h-BN (P63/mmc), at 4 GPa by HSE06 => theoretical smallest direct gap 5.779 eV [measured: BN (hexagonal (h-BN), P63/mmc): smallest direct gap = 6.4 eV (film, 300 K, photocurrent spectroscopy)]
ordered Ga₀.₂₅Sc₀.₇₅N (R3̄m, #166) by PBEsol => theoretical smallest direct gap 1.498 eV
In₄SnO₈ (C2/m, #12), -2.4% uniaxial strain along [001] by DD-RSH-CAM => theoretical smallest direct gap 4.132 eV
KAlO₂ (Pna2₁, #33), on the lattice of AgAlO2 by HSE06 => theoretical smallest direct gap 6.228 eV
Fr2NaScBr2Cl4 (I4/mmm), on the lattice of Fr2AgScBr2Cl4 by PBE0 => theoretical smallest direct gap 5.816 eV
In₂GaP₂Sb (I4̄m2, #119) by HSE06 => theoretical smallest direct gap 0.777 eV
InGaAlP3 (Pmm2), on the lattice of InGaAlAs3 by HSE06 => theoretical smallest direct gap 1.690 eV
PdP₂O₆ (Pmna, #53) by HLE17 => theoretical smallest direct gap 1.925 eV
zinc-blende CdTe (F-43m) by RS-DDH => theoretical smallest direct gap 1.480 eV [measured: band gap = 1.56 eV (zincblende, 300 K)]
AuPS₂ (Cm, #8), +2.4% uniaxial strain along [001] by HSE06+D3 => theoretical smallest direct gap 1.224 eV, energy relative to the unstrained cell 2.026 meV/atom, uniaxial stress, positive in tension 1.284 GPa
Li₅NCl₂ (R3̄m, #166) by optB88-vdW => theoretical smallest direct gap 2.120 eV
GeSi7 (P-4m2), -3% uniaxial strain along [001] by HSE06 => theoretical smallest direct gap 0.851 eV
Mg₂Sb₂O₇ (C2/m, #12) by optB86b-vdW+U => theoretical smallest direct gap 2.302 eV
Cu₂CdTiS₄ (I4̄2m, #121), -1.5% uniaxial strain along [100] by r2SCAN50 => theoretical smallest direct gap 4.809 eV
tetragonal scheelite BiVO4 (I41/a) by HSE06 => theoretical smallest direct gap 3.491 eV
Mg₂HgSTe₂ (Imm2, #44) by DD-RSH-CAM => theoretical smallest direct gap 2.144 eV